At the PBEsol level, ScBiO4 (C2/c) shows a minimum optical phonon frequency ω_min at the Γ point (imaginary modes negative) of 78.23 cm^-1. At the PET-OMat-S (machine-learned potential) level, tetragonal GaAl4As4P (I-4m2) shows a C44 of 52.77 GPa, a polycrystalline Poisson's ratio ν (Hill average) of 0.249, a Vickers hardness predicted by an empirical model of 6.232 GPa, a vL (polycrystal) of 5.800 km s⁻¹, a polycrystalline shear wave velocity of 3.355 km s⁻¹ and an elastic Debye temperature θD of 389.8 K. At the r2SCAN level, NaYS2 (R3m) shows a volume per atom of 23.2 Å³ per atom. In experiments on NaYS2 (R-3m), the volume is 22.49 Å³/atom (302 K, diffraction). According to r2SCAN, rhombohedral Ga4C3 (R-3m) ((0001) plane strained biaxially by +1.6%) has a minimum optical phonon frequency ω_min at the Γ point (imaginary modes negative) of 95.45 cm^-1. At the PBE0 level, cubic LiNbF6 (Fm-3m) shows a calculated band gap of 8.31 eV. At the PBEsol level, Li2CuPS4 (I-4) shows a mean high-frequency relative permittivity of 5.806, a direction-averaged n(0) of 2.409 and a birefringence Δn (ne − no) of 0.150. According to PET-OMAD-S (machine-learned potential), monoclinic Sc2InN3 (C2/m) has a minimum optical phonon frequency ω_min at the Γ point (imaginary modes negative) of 128.7 cm^-1. According to MS-B86bl, tetragonal TaRh2Al3 (P4mm) (using the TaAg2Al3 cell parameters) (remark: doubtful: a control may not isolate what it is meant to, or may not be quite as described) has an electronic density of states near the Fermi level (within about 0.2 eV) of 0.470 states/eV per atom. According to HSE06, NbMoCN (R3m) has an electronic density of states near the Fermi level (within about 0.2 eV) of 0.277 states/eV per atom and an average Fermi velocity of 6.777 10⁵ m/s. At the r2SCAN level, hexagonal NbCuZn (P-6m2) shows a minimum optical phonon frequency ω_min at the Γ point (imaginary modes negative) of 86.53 cm^-1, a phonon contribution to the basal-plane electrical resistivity at 300 K of 80.93 μΩ cm, a phonon resistivity ρph parallel to c at T = 300 K of 21.25 μΩ cm, an electron-phonon interaction constant lambda of 0.715 and a conduction-electron mean free path at 300 K of 2.805 nm. At the PBEsol level, orthorhombic InGa3Sb4 (Amm2) shows a heat of formation of -0.09 eV atom⁻¹. According to PET-MAD-S 1.6+D3(BJ) (machine-learned potential), tetragonal RbAuS2 (P4/mbm) has a bulk modulus K of 31 GPa. At the r2SCAN level, orthorhombic GaAl4N5 (Immm) (uniaxial [010] strain of +3%, laterally clamped) shows a mean nearest-neighbour (NN) spacing of 2.027 angstrom, a shortest Ga nearest-neighbour distance of 2.081 angstrom and a longest Ga–neighbour distance in the first coordination sphere of 2.098 angstrom. At the r2SCAN level, B2 RuSi (-3.6% uniaxial strain parallel to [111]) shows a minimum optical phonon frequency ω_min at the Γ point (imaginary modes negative) of 201.0 cm^-1. According to PBEsol, L12 TiCo3 (Pm-3m) (-1.2% biaxial strain in the (111) plane) (remark: doubtful: the cells may be in different spin or electronic states, so their differences needn't come from the stated change) has a minimum optical phonon frequency ω_min at the Γ point (imaginary modes negative) of 206.8 cm^-1. At the PBEsol level, HfTi3Zn2 (P-3m1) shows a D_calc of 7.668 g cm⁻³, a mean nearest-neighbour (NN) spacing of 2.666 angstrom, an a of 4.512 angstrom, a lattice parameter c of 5.562 angstrom and an average of the 11 shortest interatomic distances from the Zn site of 2.828 angstrom. According to LDA, Te4Sb3AsBr4 (Cm) (on the lattice of Te4Sb3AsI4) has a minimum optical phonon frequency ω_min at the Γ point (imaginary modes negative) of 39.88 cm^-1. At the WC level, YSc3Ga2N6 (P2/m) shows an average electron effective mass of 0.20 m_e. According to r2SCAN, tetragonal MgCa4O5 (I4/m) has a hole effective mass (harmonic mean over directions) of 0.903 m_e. At the HSE06 level, tetragonal Cs2MoF5 (P4/mmm) (remark: not the ground state) shows a calculated band gap of 3.35 eV. According to MACE-MPA-0 (machine-learned potential), BaSrPdPtH8 (Cm) has a heat of formation of -0.53 eV atom⁻¹. At the MACE-MPA-0 (machine-learned potential) level, tetragonal LiLa2AuO2Te2 (P-4m2) ((001) plane strained biaxially by +1.5%) shows a volume per atom of 22.1 Å³ per atom. At the optB86b-vdW level, monoclinic Mg6NbV2Pb3 (C2/m) shows a magnetic moment of 0.36 μB/atom. According to DD-PBE0, Mg2OS (Pmmn) (+0.8% biaxial strain in the (001) plane) has a calculated band gap of 4.85 eV.